{"compound": "BaSn5", "space_group": "P6/mmm, hexagonal", "system": "Sr-on-Ba substitution (Sr(Ba)), 16.7% Sr", "method": "DFT-PBEsol", "remark": "doubtful", "density of states within about 0.4 eV of the Fermi level [states/eV per atom]": 0.467}
{"compound": "(010) InGa2P3 surface", "space_group": "Imm2, orthorhombic", "system": "17.7 Å film", "method": "WC", "electron affinity [eV]": 4.47}
{"compound": "Ba2AlAs", "system": "film, in (010) orientation,, about 8 Å thick (on the ordered crystal's own axes)", "method": "DFT-PBE", "lattice constant a [Å]": 4.341, "lattice constant b [Å]": 12.38, "mean distance to the nearest neighbour [Å]": 3.024, "height between the outermost atoms [Å]": 5.180}
{"compound": "CaCu5-type YCo5", "system": "Zn-on-Co substitution (Zn(Co)) (6-fold site), 6.67% Zn", "method": "DFT-PBEsol", "density of states within about 0.4 eV of the Fermi level [states/eV per atom]": 1.333, "spin polarisation near the Fermi level [%]": -61.53, "net spin moment of the cell [μB]": 17.99, "largest spin moment on one atom [μB]": 1.450}
{"compound": "BaScGeH", "space_group": "P-6m2, hexagonal", "system": "Sr-on-Ba substitution (Sr(Ba)), 1 in 8", "method": "MACE-MPA-0 (machine-learned potential)", "substitution energy [eV]": -0.03}
{"compound": "monoclinic Li2MnO3", "experimental value": "ordered moment 2.29 μB (monoclinic layered honeycomb, single crystal, for Mn, 10 K, single-crystal neutron diffraction)", "method": "LDA+U", "largest spin moment on one atom [μB]": 2.963}
{"compound": "(100) CdZn2S3 surface", "space_group": "I-4m2, tetragonal", "system": "7.9 Å film", "method": "DFT-PBE", "mean distance to the nearest neighbour [Å]": 2.345, "distance between the film's outermost nuclei [Å]": 6.368, "shortest distance between two atoms [Å]": 2.296}
{"compound": "(11-20) C2Si surface", "space_group": "P3m1, trigonal", "system": "4.4 Å film", "method": "DFT-r2SCAN", "surface energy [J/m2]": 2.21}